DFT results

[r2SCAN] Ga3Al3N4P2 [P-4m2], C substituting for P, 1 in 8: substitution energy = 0.6 eV
[BEEF-vdW] Ag4TeSeS4 [Cm] (remark: doubtful: it includes the strain energy of another functional's geometry): formation energy = 0.0 eV/atom
[r2SCAN] GaAuZr, (110) film, ca. 13 Å thick, outermost gallium exchanged for indium: density of states within about 0.2 eV of the Fermi level = 0.602 states/eV per atom
[r2SCAN+SOC] Bi4Sc5Se [I4/mmm], (100) surface, thickness t = 8.3 Å: density of states within about 0.2 eV of the Fermi level = 0.488 states/eV per atom
[HSE06] RuZrSb [F-43m], point defect Si_Sb, substituted fraction x = 1/8: substitution energy = 1.1 eV
[r2SCAN] SnIr4P11 [P1], large pair separation: shortest distance between the two Sn atoms = 3.894 Å
[r2SCAN] Hf3Si2 [P4/mbm], Nb substituting for Hf (6-fold site), 8.33% Nb: lattice constant a = 6.986 Å, lattice constant c = 3.630 Å, mean distance from the doped site to its 6 nearest neighbours = 2.719 Å, change in volume per atom = -1.222 %
[r2SCAN] Al5Ni2Co3 [P4/mmm], (110) surface, thickness t = 8.0 Å: density of states within about 0.2 eV of the Fermi level = 0.603 states/eV per atom
[r2SCAN] Hf2Ge [I4/mcm], point defect As_Ge, substituted fraction x = 1/8: substitution energy = -0.6 eV
[r2SCAN-L] orthorhombic platinum silicide: density of states within about 0.4 eV of the Fermi level = 0.242 states/eV per atom
[PBEsol] Rh2IrTi3 [P4/mmm], (110) surface, thickness t = 8.2 Å: density of states within about 0.2 eV of the Fermi level = 0.796 states/eV per atom
[r2SCAN] ZnRh4Hf5 [P4/mmm]: volume = 17 Å³/atom
[r2SCAN] La2Mg [P4/mmm], (110) surface, thickness t = 5.3 Å: work function = 3.1 eV
[r2SCAN+rVV10] SnNi2La2 [P4/mbm], (100) surface, thickness t = 3.7 Å: work function = 2.4 eV
[r2SCAN+rVV10] Bi2Na2KRb3 [P3m1], point defect Sn_Bi (site 1 of 2), substituted fraction x = 1/8 (remark: doubtful: the moment doesn't fit the electron count, so bands are partly filled on this k-mesh): net spin moment of the cell = 1.125 μB, largest spin moment on one atom = 0.416 μB
[WC] AgPd2Sr2 [P4/mbm], (100) surface, thickness t = 7.4 Å (remark: doubtful): density of states within about 0.2 eV of the Fermi level = 0.369 states/eV per atom
[BEEF-vdW] OsOCl2 [Immm], sheet, 2 layers (remark: doubtful): work function = 5.3 eV
[PET-OMAD-S (machine-learned potential)] Pd8Mo [I4/mmm], (110) surface, thickness t = 17.4 Å: surface energy = 1.6 J/m2
[PBEsol+U] CuAgF6 [R-3], point defect Au_Cu, substituted fraction x = 1/4: net spin moment of the cell = 1.997 μB, largest spin moment on one atom = 0.922 μB
[PBEsol+SOC] VSn2PtS7Te [Cm]: magnetic moment = 0.1 μB/atom
[PET-MAD-S 1.6 (machine-learned potential)] NaKCs6S4 [I-42m]: formation energy = -1.2 eV/atom
[r2SCAN] Ag6La2Ca [P6/mmm], (10-10) surface, thickness t = 14.3 Å: work function = 3.4 eV
[LDA] ordered GeTe0.5Se0.5 [P4/mmm]: bulk modulus = 64 GPa [experiment: GeTe0.5Se0.5 (alloy, R3m): bulk modulus 43 GPa (synchrotron powder XRD in a diamond anvil cell)]
[LDA] MgHgZn2Te4 [P3m1], (11-20) surface, 11.0 Å film (remark: doubtful: it includes the strain energy of another functional's geometry): surface energy = 0.3 J/m2